Calculated properties

crystal; space group; system; theory; remark; result; experiment
Na2AgPO4; I-42m, tetragonal; -; DFT-PBEsol; -; "hole mass (harmonic mean over directions) 1.738 m_e; shear modulus (Hill average) 21.37 GPa; Young's modulus (Hill average) 57.93 GPa; elastic constant C11 94.62 GPa; elastic constant C12 64.81 GPa"; -
SiGe; P3m1, trigonal; -; DFT-r2SCAN; -; volume 21.3 Å³ per atom; -
RuCuAl; P4/nmm, tetragonal; -; vdW-DF-cx; -; density of states within about 0.2 eV of the Fermi level 0.749 states/eV per atom; -
CsKBr2; R-3m, rhombohedral; -; DFT-HSE06; -; electron effective mass 0.38 electron masses; -
Pt5S3Se5Te2; P3m1, trigonal; -1% (0001) biaxial strain; HSEsol; -; density of states within about 0.4 eV of the Fermi level 0.138 states/eV per atom; -
LaNi2In; R-3m; -; DFT-PBEsol; without LO-TO splitting; highest zone-center phonon 220 cm⁻¹; -
Si2CGe; P6_3mc, hexagonal; -0.75% (0001) biaxial strain; r²SCAN+D3(BJ); -; "density of states within about 0.2 eV of the Fermi level 0.160 states/eV per atom; energy relative to the unstrained cell 1.227 meV/atom; mean in-plane stress, positive in tension -1.741 GPa"; -
Ba2Rh; Fm-3m, cubic; -; DFT-HSE06; without LO-TO splitting; highest zone-center phonon 83 cm⁻¹; -
SiC; P3m1, trigonal; uniaxial strain ε = +3% along [11-20]; AM05; -; volume 10.5 Å³ per atom; unstrained SiC (R3m): volume 10.35 Å³/atom (diffraction)
half-Heusler LaPdBi; -; -; DFT-r2SCAN; -; bulk modulus 77 GPa; -
Sc3Sn; P63/mmc; -; DFT-r2SCAN; without LO-TO splitting; highest zone-center phonon 253 cm⁻¹; -
Ir4PdAuZn6; I4/mmm; -; DFT-HSE06; -; density of states within about 0.4 eV of the Fermi level 0.280 states/eV per atom; -